Computed values

Crystal, Space group, System, Theory, Remark, Result, observed
tetragonal sodium palladium hydride (Na2PdH4), "I4/mmm, No. 139", -, r2SCAN+rVV10, -, volume 12.7 Å^3/atom, -
VPd3, P63/mmc, -, DFT-r2SCAN, -, bulk modulus B_0 186 GPa, VPd3 (I4/mmm): bulk modulus 180.3 GPa (ultrasonic sound velocities at 10 MHz)
spinel ZnCo2O4, -, -, r2SCAN+U, -, ΔH_f -1.44 eV/atom, -
LiAgPbSiS4, I-4, (001) surface, r2SCAN+rVV10, -, surface formation energy 0.54 J/m², -
tetragonal lead manganese titanium oxide (Pb4MnTi3O12), "I4mm, No. 107", carriers: holes, DFT-HSE06, without spin-orbit coupling, "smallest eigenvalue of the HSE06 hole effective mass tensor 0.42 m0; maximum effective mass of holes over all directions with the HSE06 hybrid functional 1.01 m0; hole density-of-states effective mass (HSE06) 0.59 m0; assured m*_DOS,h (HSE06) 0.59 m0; valence-band N_v*K* at the HSE06 level 1.2; assured p-type complexity factor at the HSE06 level 1.2", -
hexagonal vanadium oxide (V2O5), "P6/mmm, No. 191", -, DFT-HSE06, -, theoretical band gap 1.20 eV, V2O5 (Pmmn): band gap 2.23 eV
tetragonal rubidium copper titanium telluride (Rb2Cu2TiTe4), "P42/mcm, No. 132", -, r2SCAN+rVV10, -, volume 30.1 Å^3/atom, -
hexagonal intermetallic TiCu2, "P6/mmm, No. 191", -, DFT-r2SCAN, -, rms Fermi velocity 4.68 10⁵ m/s; a-axis plasma frequency 4.59 eV; b-axis plasma frequency 4.59 eV; unscreened plasma frequency along c 6.22 eV, -